Calculated properties

K4Ag2SbBi (Amm2) by N12 -> calculated bandgap 0.86 eV
WMo2CrN4 (tungsten molybdenum chromium nitride) (P-6m2), (11-20) surface, film thickness 7.0 Å by HSE -> calculated bandgap 0.00 eV
In2 O8 Sn1 Te1(010) slab (Cmmm), film thickness 10.5 Å by r²SCAN -> calculated bandgap 1.62 eV
Nb-W compound Nb3W (R-3m), (0001) surface, film thickness 3.7 Å by HSE -> calculated bandgap 0.00 eV
scheelite-type ScVO4 (I41/a) by HSE -> calculated bandgap 4.11 eV [experiment: ScVO4 (I41/amd): optical gap 3.49 eV (77 K, lowest band of the luminescence excitation spectrum)]
Pb2CdSeTe2 (C2/m), (110) surface, 8.3 Å film by r²SCAN -> calculated bandgap 1.51 eV
Ag-Fe-Rh-Al compound AgFeRh4Al2 (P4/mmm) by MS1 -> calculated bandgap 0.00 eV
Y4ScAg5 (P4/mmm), (110) surface, 7.4 Å film by HSE03 -> calculated bandgap 0.00 eV
scheelite-type YVO4(101) slab, film thickness 13.7 Å by HSE -> calculated bandgap 4.67 eV [experiment: bulk YVO4 (I41/amd): band gap 3.8 eV]
AuPS2 (Pm), sheet, 2 layers by HSEsol -> calculated bandgap 1.42 eV
In5 Sb1 Te9 (P31m) by r²SCAN+D3(BJ) -> calculated bandgap 0.00 eV
Zr2CoNiGe2 (zirconium cobalt nickel germanide) (Pmc21) by r²SCAN -> calculated bandgap 0.00 eV
F2 Ni1 S1 Se5 (P1) by HSE -> calculated bandgap 1.90 eV
ScIrGa2 (P21/m), (001) surface, 14.4 Å film by HSE -> calculated bandgap 0.00 eV
Pt-Pb compound PtPb2 (I4/mcm) by HSE -> calculated bandgap 0.00 eV
Al2 As1 In3 N4(11-20) slab (R3m), film thickness 5.3 Å by HSEsol -> calculated bandgap 0.95 eV
Ba2CdSb2 (Cmc21), (100) surface, 4.9 Å film by HSE -> calculated bandgap 1.65 eV
Br2 Cl2 Cs1 F2 K1 Si1 (F222) by HSE -> calculated bandgap 5.19 eV
RbVO3 (Pbcm), (010) surface, 5.7 Å film by r²SCAN -> calculated bandgap 3.38 eV [experiment: bulk RbVO3 (Pbcm): band gap 3.1 eV (powder, 295 K, diffuse reflectance)]
Ga3 In2 P3 S3 (Pmm2) by GGA-PBEsol -> calculated bandgap 1.08 eV
ordered MgAl1.5In0.5Te4 (Pm) by HSE -> calculated bandgap 1.72 eV
Ta-Nb compound Ta2Nb7 (C2/m), (010) surface, film thickness 4.6 Å by GGA-PBEsol -> calculated bandgap 0.00 eV
BiRhO3 (bismuth rhodium oxide) (Pnma), (001) surface, film thickness 8.0 Å by HSE -> calculated bandgap 1.39 eV [experiment: bulk BiRhO3 (Pnma): band gap 1.3 eV (powder, diffuse reflectance)]
Ir-Co compound Ir2Co (C2/m), (001) surface, film thickness 12.0 Å by GGA-PBEsol -> calculated bandgap 0.00 eV